DFT results

| formula | space group | lab value | theory | volume [Å³/atom] |
|---|---|---|---|---|
| Lu3SCl7 | P3m1 | - | HSE06+D3 | 26.9 |
| CsAgZnTe2 | Cmme | - | r²SCAN+rVV10 | 31.3 |
| Zr2N2S | P-3m1 | volume = 14.43 Å³/atom (diffraction) | DFT (r2SCAN) | 14.6 |
| Li2NiN | P6/mmm | - | DFT (r2SCAN) | 10.7 |
| TaTc6Ga | I4/mmm | - | DFT (r2SCAN) | 14.7 |
| AsTeI | R3m | - | r²SCAN+rVV10 | 32.2 |
| Ac3GaN | Pnma | - | DFT (r2SCAN) | 29.4 |
| PbSnTe2 | R-3m | - | r²SCAN+rVV10 | 33.0 |
| Cu4HfTe4 | P-43m | - | r²SCAN+rVV10 | 24.4 |
| Nb3TcH8 | Pm-3m | - | DFT (r2SCAN) | 7.5 |
| NaCaP | F-43m | - | r²SCAN+rVV10 | 25.5 |
| TlGe2I5 | I4/mcm | - | DFT (r2SCAN) | 37.8 |
| cubic potassium calcium chloride | - | - | hybrid DFT (HSE06) | 31.1 |
| Ba3Sn4F2 | I4/mmm | - | r²SCAN+rVV10 | 31.6 |
| ordered PbBr0.5Cl1.5 | R3m | - | r²SCAN+rVV10 | 29.3 |
| Pb2HgBr6 | P-1 | - | rev-vdW-DF2 | 34.0 |
| Li6Ba2Au | Cmcm | - | r²SCAN+rVV10 | 27.9 |
| Ti5AlC3H | P3m1 | - | r²SCAN+rVV10 | 11.5 |
| BaIr2In9 | P6/mmm | volume = 24.16 Å³/atom (293 K, diffraction) | DFT (r2SCAN) | 24.9 |
| Ni2RuBe2 | I4/mmm | - | DFT (r2SCAN) | 9.9 |
| barium antimonate | P-31m | volume = 15.59 Å³/atom (294 K, diffraction) | DFT (r2SCAN) | 15.8 |
| BaBi2Sb | P4/mmm | - | DFT (PBEsol) | 31.4 |
| Ag(NH3)Br | P2_1/m | volume = 13.75 Å³/atom (100 K, diffraction) | r²SCAN+D4 | 13.6 |
| KBr2Cl | P2_1/m | - | r²SCAN+rVV10 | 34.4 |